Sr2Ru3O10 (P1) by r²SCAN -> calculated minimum direct energy gap 0.68 eV
Gd2Ge2O7 (P4_12_12) by HSE -> calculated minimum direct energy gap 5.69 eV, calculated Eg (with SOC) 5.68 eV, crystal density 6.36 g cm⁻³, E_compound − E_competing phases -40 meV atom⁻¹ [lab value: Gd2Ge2O7 (phase not stated): density 6.7 g/cm³]
Cd3Zn7Al4Se15 (P1) by r²SCANh -> calculated minimum direct energy gap 2.92 eV, crystal density 4.85 g cm⁻³, E_compound − E_competing phases 37 meV atom⁻¹
In3GaN4 (P6_3mc) by HSE -> calculated minimum direct energy gap 1.10 eV, calculated Eg (with SOC) 1.09 eV
DyOCl (R-3m) by r²SCAN (remark: 4f levels left out) -> calculated minimum direct energy gap 5.22 eV
Sm2Zr2O5S2 (I4/mmm) by HSE (remark: 4f levels left out) -> calculated minimum direct energy gap 3.37 eV, calculated Eg (with SOC) 3.29 eV
orthorhombic HfMo2O8 by HSE -> calculated minimum direct energy gap 4.95 eV
Bi2O3 (P23) by HSE -> calculated minimum direct energy gap 3.07 eV [lab value: Bi2O3 (β, tetragonal, P-421c): band gap 2.58 eV]
Ba2GaTaO6 (Fm-3m) by HSE -> calculated minimum direct energy gap 5.53 eV, calculated Eg (with SOC) 5.43 eV
BaIn2Te2 (R-3m) by HSE -> calculated minimum direct energy gap 1.40 eV, calculated Eg (with SOC) 0.88 eV
MgAl2O4 spinel (Fd-3m) by HSE -> calculated minimum direct energy gap 7.19 eV
ZnMnTeO6 (P-31c) by r²SCAN+U -> calculated minimum direct energy gap 2.55 eV
BiMoO4Cl (Pca21) by HSE -> calculated minimum direct energy gap 3.30 eV, calculated Eg (with SOC) 3.21 eV
BaSr4O5 (I4/m) by HSE -> calculated minimum direct energy gap 4.05 eV
ZnMoTeO6 (P2_12_12) by HSE -> calculated minimum direct energy gap 4.51 eV, calculated Eg (with SOC) 4.32 eV, crystal density 5.19 g cm⁻³, E_compound − E_competing phases 19 meV atom⁻¹ [lab value: density 5.3 g/cm³ (orthorhombic, directly measured, not from cell)]
RbSi3BP4 (P2_1/m) by HSE -> calculated minimum direct energy gap 2.32 eV, calculated Eg (with SOC) 2.27 eV
NaBa2Sr2SiS4 (P-42m) by HSE -> calculated minimum direct energy gap 1.14 eV, calculated Eg (with SOC) 0.80 eV
Ba3Sr3Be2O8 (P-6) by r²SCAN -> calculated minimum direct energy gap 2.83 eV
Bi2SeS2 (R-3m) by HSE -> calculated minimum direct energy gap 1.35 eV
BaYCuTe3 (Cmcm) by HSE -> calculated minimum direct energy gap 1.53 eV, calculated Eg (with SOC) 0.95 eV
Ba5Bi3O (I4/mcm) by HSE -> calculated minimum direct energy gap 0.44 eV
TlBiO3 (Pcca) by HSE -> calculated minimum direct energy gap 1.75 eV
MgIn2Te4 (R-3m) by HSE -> calculated minimum direct energy gap 0.96 eV
Lu2Si2O7 (C2/m) by HSE -> calculated minimum direct energy gap 6.52 eV [lab value: optical gap 7.15 eV (10 K, exciton peak in synchrotron VUV luminescence excitation)]
HgCrO4 (P21/c) by r²SCAN+U -> calculated minimum direct energy gap 2.01 eV
NiMnF8 (Pmmn) by HSE -> calculated minimum direct energy gap 3.10 eV
LaVO4 (P21/c) by HSE -> calculated minimum direct energy gap 5.37 eV, crystal density 5.05 g cm⁻³, E_compound − E_competing phases 27 meV atom⁻¹
Tm(HCO2)3 (R3m) by HSE (remark: 4f levels left out) -> calculated minimum direct energy gap 5.77 eV
CsErS2 (R-3m) by HSE (remark: 4f levels left out) -> calculated minimum direct energy gap 3.71 eV, calculated Eg (with SOC) 2.98 eV
BiSbO4 (P-1) by HSE -> calculated minimum direct energy gap 3.47 eV, calculated Eg (with SOC) 3.34 eV
Cs2Te2 (Pbam) by r²SCAN+rVV10 -> calculated minimum direct energy gap 1.40 eV
LuBi3O6 (R-3) by HSE -> calculated minimum direct energy gap 3.68 eV, calculated Eg (with SOC) 3.37 eV, crystal density 8.68 g cm⁻³, E_compound − E_competing phases 66 meV atom⁻¹